Crystal, Space group, System, experiment, Functional, Result
TlAg₆Cu₆Al₁₁S₂₄, C2, -, -, r2SCANh, net magnetization 0.00 μ_B/atom
RbTi4GeO2Te2, P4/mmm, -, -, r²SCAN, net magnetization 0.00 μ_B/atom
CeTh₃O₈, Pm3̄m, "neutral cerium vacancy (VCe), Ce-rich conditions", -, r²SCAN, defect formation energy 16.45 eV
ordered Mg₀.₈Zn₀.₂O, C2/m, -, -, r²SCAN, formation enthalpy -2.69 eV atom⁻¹
MnPt₃Se₇, P3̄, -, -, r2SCAN+rVV10, net magnetization 0.00 μ_B/atom
K₃Mo₄O₁₂, R3̄, -, -, r2SCAN+U, shear modulus G 11 GPa; elastic modulus 28 GPa
AgMoO₃, Pm3̄m, -, -, r²SCAN, atomic volume 11.8 Å^3/atom
Th2O2TeS, P4/nmm, -, -, r2SCAN+rVV10, atomic volume 20.5 Å^3/atom
IrSn₂Si, P2₁/c, -, -, r²SCAN, atomic volume 20.4 Å^3/atom
MgCdSn₂P₄, I4̄, -, -, r2SCAN+rVV10, formation enthalpy -0.28 eV atom⁻¹
Pt₆InGa₅, P6/mmm, -, -, r²SCAN, shear modulus G 69 GPa; elastic modulus 180 GPa
Mg₂₄CrV₅O₃₀, C2/m, -, -, r2SCAN+U, net magnetization 0.00 μ_B/atom
Ir₆BeGa₄Al, C2/m, -, -, r²SCAN, atomic volume 13.3 Å^3/atom
Na₄FeS₄, P4̄2₁c, -, -, HSE06, calculated electronic band gap 0.27 eV
ordered In₀.₆Al₀.₄P, Imm2, -, "In0.6Al0.4P (alloy, P63mc): band gap = 2.23 eV (nanostructure, 300 K, photoluminescence)", HSE06, calculated smallest direct gap 2.27 eV; ρ_calc 3.92 g/cc; energy above the lowest-energy combination of other phases 9 meV/atom
Bi₄NiPd₈Te₆, P3m1, -, -, r²SCAN, atomic volume 22.4 Å^3/atom
UCo₃B₂, P6/mmm, -, -, r²SCAN, ρ_calc 11.35 g/cc; energy above the lowest-energy combination of other phases -46 meV/atom; cohesive energy 5.69 eV atom⁻¹; density of states at the Fermi level 0.40 per eV per atom
YCu₂InO₄, P3̄m1, -, -, r²SCAN, ρ_calc 5.64 g/cc; energy above the lowest-energy combination of other phases 40 meV/atom; cohesive energy 5.15 eV atom⁻¹
LaGdO₃, Pnma, -, -, r²SCAN, ρ_calc 7.25 g/cc; energy above the lowest-energy combination of other phases 36 meV/atom; cohesive energy 6.95 eV atom⁻¹
K₂Ba(O₂)₂, C2/m, -, -, HSE06, net magnetization 0.00 μ_B/atom
Zn8P2SeS3Br2, P-4, -, -, HSE06, calculated electronic band gap 2.78 eV
In₂(CN₂)₃, P321, -, -, HSE06, calculated electronic band gap 2.87 eV
SrCa₂Al₂N₄, Pnna, -, -, "PBEsol ΔSCF, scaled to measurement", est. first 4f-to-5d transition energy of Ce(III) in absorption 2.59 eV
Hf3N4, Fd-3m, -, -, r²SCAN, formation enthalpy -1.88 eV atom⁻¹